Calculated properties

According to DFT (PBEsol), a neutral Ge interstitial in SnGe5Si8 (R3m) (42-atom cell, from the pure elements) has a formation energy of 2.00 eV.
At the DFT (PBEsol) level, a (010)-oriented B2CLu surface (Pbam, orthorhombic) (13.5 Å thick) shows a work function of 3.67 eV.
According to BLYP, Ga at the Zn position (Ga_{Zn}) (next to 2 S and 2 Se) in Cd2S2Se3Zn3 (Imm2, orthorhombic) (1 out of 9) has a calculated widest gap near the Fermi level of 0.886 eV and a calculated gap between filled and empty levels of 0.000 eV.
According to DFT-LDA, Ba2Rh (P42/mnm) has a density of states within about 0.2 eV of the Fermi level of 1.054 states/eV per atom.
According to HSE03, the (110) surface of Mn2GaGe (I4mm) (5.7 Å film) has a magnetic moment of 2.02 μB/atom.
According to BEEF-vdW, Ba at the Cs position (Ba_{Cs}) in AuCsH3N (C2/c, monoclinic) (1 out of 8) (remark: doubtful) has a net spin moment of the cell of 0.208 μB and a largest spin moment on one atom of 0.007 μB.
According to r2SCAN meta-GGA, Au substituting for Ga in chalcopyrite CuGaS2 (I-42d) (1 in 8) has a substitution energy of 2.68 eV.
According to optPBE-vdW, Se at the Cl position (Se_{Cl}) (2-fold site) in BrCl2OTa (C2/m, monoclinic) (1 out of 12) has a net spin moment of the cell of 1.002 μB and a largest spin moment on one atom of 0.525 μB.
According to PET-MAD-S 1.6 (machine-learned potential), intermetallic BaMgAu2Al2 (P-3m1, trigonal) has a volume of 23.0 Å³/atom.
At the r2SCAN meta-GGA level, the (010) surface of yttrium scandium indium selenide Y2ScIn3Se6 (C2/m, monoclinic) (18.0 Å thick) shows a surface energy of 0.65 J/m2.
According to r2SCAN meta-GGA, a neutral missing B atom (v_{B}) in BO3Yb (R-3c, rhombohedral) (periodic cell with 40 atoms) (remark: 4f levels left out; 4f moments left out) has a net spin moment of the cell of 3 μB and a largest spin moment on one atom of 0.741 μB.
According to HSE06 hybrid DFT, a neutral missing Te atom (v_{Te}) (6-fold site) in barium calcium zinc telluride BaCaZnTe3 (Cmcm, orthorhombic) (periodic cell with 36 atoms) has a mean outward shift of the defect site's first shell of neighbours of -0.145 Å and a largest shift of a host atom of 0.926 Å.
According to HSE06 hybrid DFT, Cd at the In position (Cd_{In}) in intermetallic Mg6In2Ga (P-62m, hexagonal) (1 out of 6) (remark: doubtful) has a density of states within about 0.4 eV of the Fermi level of 0.271 states/eV per atom.
At the PET-OMat-S (machine-learned potential) level, VFe2Sn2Pb (Cmmm) shows a formation energy of 0.12 eV/atom.
At the r²SCAN+D3(BJ) level, Sn at the Sb position (Sn_{Sb}) (site 1 of 4) in a sheet of Sb4Se3Te3 (25% Sn doping) (remark: doubtful) shows a work function of 5.11 eV.
At the HSE06 hybrid DFT level, a neutral Ga-on-Sn antisite in Ba5Ga2Al3Sn (P-6m2) (44-atom cell, from the pure elements) (remark: doubtful: it includes the strain energy of another functional's geometry) shows a formation energy of 1.47 eV.
According to HSE06 hybrid DFT, Y substituting for Zr (6-fold site) in Zr3AlC2 MAX phase (P63/mmc) (1 in 18) has a density of states within about 0.4 eV of the Fermi level of 0.231 states/eV per atom.
According to r²SCANh, the zinc tantalum oxide ZnTa2O6 (P4_2/mnm, tetragonal) has a calculated widest gap near the Fermi level of 4.321 eV and a calculated gap between filled and empty levels of 4.321 eV. In the lab, ZnTa2O6 (Pbcn) shows a band gap of 4.36 eV.
At the DFT (PBEsol) level, AsMo4P3 (Pm, monoclinic) shows a volume of 14.6 Å³/atom.
At the HSE06 hybrid DFT level, the (11-20) surface of lutetium lanthanum oxide LuLaO2 (R-3m, rhombohedral) (6.7 Å thick) shows a density of states within about 0.2 eV of the Fermi level of 0.307 states/eV per atom.
At the r2SCAN meta-GGA level, intermetallic La3Co (Pnma, orthorhombic) shows a volume of 29.7 Å³/atom.
At the DFT (PBEsol) level, intermetallic Ca3PdIn3Sn2 (P-62m, hexagonal) shows a lowest optical phonon at the zone centre (negative if imaginary) of 61.93 cm⁻¹.
At the HSE06 hybrid DFT level, a (010)-oriented Ag2AsSe3 surface (Imm2, orthorhombic) (18.0 Å thick) shows a calculated band gap of 0.00 eV.
According to HSE06 hybrid DFT, the (101) surface of PtAu4 (I4/m) (10.3 Å film) has a calculated band gap of 0.00 eV.
According to r²SCAN+D4, Se at the P position (Se_{P}) in BK3P2 (C2/c, monoclinic) (1 out of 8) has a net spin moment of the cell of 1 μB and a largest spin moment on one atom of 0.227 μB.
At the HSE12 level, a (001)-oriented intermetallic BaPt4In6 surface (I-42m, tetragonal) (10.0 Å thick) (remark: doubtful) shows a density of states within about 0.2 eV of the Fermi level of 0.556 states/eV per atom.
At the r2SCAN meta-GGA level, NiAs-type ScTe (P6_3/mmc, hexagonal) shows a density of states within about 0.4 eV of the Fermi level of 0.775 states/eV per atom.
According to r2SCAN meta-GGA, intermetallic Ti2Cd (C2/m, monoclinic) has a volume of 18.2 Å³/atom. In the lab, Ti2Cd (I4/mmm) shows a volume of 18.36 Å³/atom (diffraction).
At the DFT (PBEsol) level, intermetallic Co3LiGa2 (P4/mmm, tetragonal) shows a density of states within about 0.4 eV of the Fermi level of 1.106 states/eV per atom, a spin polarisation near the Fermi level of -15.33 %, a shear modulus (Hill average) of 77.45 GPa, a Young's modulus (Hill average) of 198.0 GPa, an elastic constant C11 of 210.6 GPa and an elastic constant C12 of 133.9 GPa.
At the MACE-MPA-0 (machine-learned potential) level, Al3As2InSb2 (P3m1, trigonal) shows a bulk modulus of 53 GPa.
At the r²SCAN+rVV10 level, a neutral missing Fe atom (v_{Fe}) (site 1 of 2) in FeO5PZn (P-1, triclinic) (periodic cell with 32 atoms) shows a net spin moment of the cell of 4 μB and a largest spin moment on one atom of 3.276 μB.
At the DFT (PBEsol) level, AsBa2PPt4 (F222, orthorhombic) shows a volume of 26.5 Å³/atom.